Computed values

r2SCAN meta-GGA predicts that Mn<sub>3</sub>CdN [Pm-3m] (constrained to the Mn<sub>3</sub>ZnN lattice) (remark: without LO-TO splitting) has a highest optical phonon frequency at Γ of 647 cm-1.

MACE-MPA-0 (machine-learned potential) predicts that RhPt<sub>5</sub> [Cmmm] (+3% biaxial strain parallel to (010), zero out-of-plane strain) has a strain energy of 40.65 meV atom⁻¹ and a ⟨σ<sub>∥</sub>⟩ (tension positive) of 13.06 GPa.

DFT (PBEsol) gives La3GaO [Pm-3m] a ħω_p (directional average) of 4.180 eV, a ρ × λ (directional average) of 15.64 10⁻¹⁶ Ω m², a Poisson's ratio (Voigt–Reuss–Hill average) of 0.284, a longitudinal sound velocity v<sub>l</sub> (polycrystalline) of 4.252 km/s, an aggregate shear-wave velocity V<sub>S</sub> of 2.333 km/s and a θ<sub>D</sub> from elastic constants of 268.1 K.

PBEsol+D3 predicts that K<sub>2</sub>AgSbO<sub>4</sub> [I-4] has a volume of 17.5 Å^3/atom.

In experiments on unstrained TiO2 (P42/mnm), the volume is 10.39 Å³/atom (300 K, diffraction). r2SCAN meta-GGA predicts that titanium dioxide-II [Pbcn] (uniaxial strain ε = +1.2% along [010]) has a volume of 10.3 Å^3/atom.

r2SCAN meta-GGA gives CdHg<sub>3</sub>Te<sub>4</sub> [I-42m] (shear strain of +4.5% between the [001] and [110] directions) (remark: without LO-TO splitting) a highest optical phonon frequency at Γ of 146 cm-1.

r²SCAN+D3(BJ)-ATM predicts that AgInCl3Br [P1] (remark: doubtful) has a hole conductivity effective mass (directional harmonic mean) of 1.839 m_0.

AM05 gives NiAuAg<sub>2</sub> [R3m] a computed bandgap of 0.00 eV.

SevenNet-l3i5 (machine-learned potential) gives Mg<sub>4</sub>Co [I4/m] a C44 of 26.94 GPa, a Poisson's ratio (Voigt–Reuss–Hill average) of 0.355, a longitudinal sound velocity v<sub>l</sub> (polycrystalline) of 4.665 km/s, an aggregate shear-wave velocity V<sub>S</sub> of 2.211 km/s and a θ<sub>D</sub> from elastic constants of 277.0 K.

PET-MAD-S 1.6 (machine-learned potential) gives BaGa<sub>6</sub> [P4/mmm] a formation energy of -0.31 eV/atom.

DFT (PBEsol) gives Y<sub>2</sub>NiZn [Fm-3m] a bulk modulus B<sub>0</sub> of 80 GPa.

SevenNet-l3i5 (machine-learned potential) predicts that Sn<sub>5</sub>SSe<sub>3</sub>Te [R3m] (uniaxial strain ε = -1.5% along [0001]) has a strain energy of 2.499 meV atom⁻¹ and a uniaxial normal stress (compression negative) of 0.219 GPa.

HSE06 hybrid DFT gives CsO<sub>2</sub>Cl [C2/c] a formation energy of -0.65 eV/atom.

SOGGA gives Ag2 Be1 Se1 Sn1 Te3 [P1] a formation energy of -0.16 eV/atom.

DFT (PBEsol) gives CdBeSSe [P3m1] a static dielectric constant of 8.9.

r2SCAN meta-GGA gives inverse spinel magnesium indium oxide [Imma] (remark: without LO-TO splitting) a highest optical phonon frequency at Γ of 666 cm-1.

r2SCAN meta-GGA predicts that Nb<sub>2</sub>NiAl<sub>3</sub> [P6<sub>3</sub>/mmc] has an a-axis length of 5.126 Å, a lattice parameter c of 7.795 Å, a ρ of 6.093 g cm⁻³ and a mean nearest-neighbor separation of 2.571 Å.

DFT (PBEsol) gives PdIn [P6/mmm] a lowest zone-center optical phonon frequency (negative if imaginary) of 63.59 cm-1, a phonon-limited basal-plane resistivity at 300 K of 28.31 micro-ohm cm, a phonon-limited electrical resistivity ρ<sub>c</sub> at 300 K of 4.115 micro-ohm cm, a λ<sub>e</sub>-ph of 0.273 and an electronic MFP λ<sub>e</sub> (T = 300 K) of 15.26 nm.

Measurements on HfPd2Al (L2_1, Fm-3m) find a band gap of 0 eV (a metal, no gap). LAK gives HfPd<sub>2</sub>Al [I4/mmm] a computed bandgap of 0.00 eV.

PET-OMAD-S (machine-learned potential) predicts that Sr<sub>2</sub>SSe [R-3m] has a Hill shear modulus of 29.48 GPa, a modulus of elasticity (Hill average) of 73.57 GPa, a C11 of 85.24 GPa, a C12 of 26.21 GPa, a C13 of 34.15 GPa and a C33 of 78.13 GPa.

DFT (PBEsol) predicts that Mg<sub>3</sub>HgO<sub>4</sub> [P-43m] (remark: without LO-TO splitting) has a highest optical phonon frequency at Γ of 508 cm-1.

MACE-MPA-0 (machine-learned potential) gives EuCu2Sn2 [C2/m] a lowest zone-center optical phonon frequency (negative if imaginary) of 66.03 cm-1.

EAM (force field) gives Ti<sub>2</sub>CuPd<sub>5</sub> [I4/mmm] a θ<sub>D</sub> from elastic constants of 265.9 K.

DFT-LDA predicts that A15 Nb<sub>3</sub>Sb (at p = 4 GPa) (remark: doubtful) has a mean density of states in a window of roughly ±0.2 eV centred on E<sub>F</sub> of 0.566 states/eV per atom.

r2SCAN meta-GGA gives WRuCu<sub>2</sub> [Ama2] a ρ(300 K) of 41.0 micro-ohm cm.

HSE06 hybrid DFT predicts that KInTe<sub>2</sub> [I4/mcm] (constrained to the TlInTe<sub>2</sub> lattice) has a computed bandgap of 1.62 eV.

r2SCAN meta-GGA gives VCr3B2 [Fmm2] (+1.6% uniaxial strain along [001]) a volume of 9.6 Å^3/atom.

DFT-LDA predicts that PGaSO<sub>6</sub> [P312] has a computed lowest direct band-gap energy E<sub>dir</sub> of 1.014 eV.

AM05 predicts that AgAlGeO<sub>4</sub> [I-4] has a m<sub>e</sub>* of 0.39 m_0.

DFT (PBEsol) predicts that LaRh2GaGe [I4mm] has a mean density of states in a window of roughly ±0.2 eV centred on E<sub>F</sub> of 0.496 states/eV per atom, a Hill shear modulus of 63.09 GPa, a modulus of elasticity (Hill average) of 162.1 GPa, a C11 of 201.3 GPa, a C12 of 100.7 GPa and a C13 of 87.71 GPa.

DFT (PBEsol) predicts that WMoRu<sub>3</sub>Rh<sub>3</sub> [Amm2] has a computed bandgap of 0.00 eV.

r2SCAN meta-GGA gives BiSbV2O8 [P2] a highest zone-center phonon frequency of the computed cell of 902.2 cm-1 and an enthalpy of mixing ΔH<sub>mix</sub> from the C2 end members BiVO<sub>4</sub> and SbVO<sub>4</sub> of 5.725 meV atom⁻¹.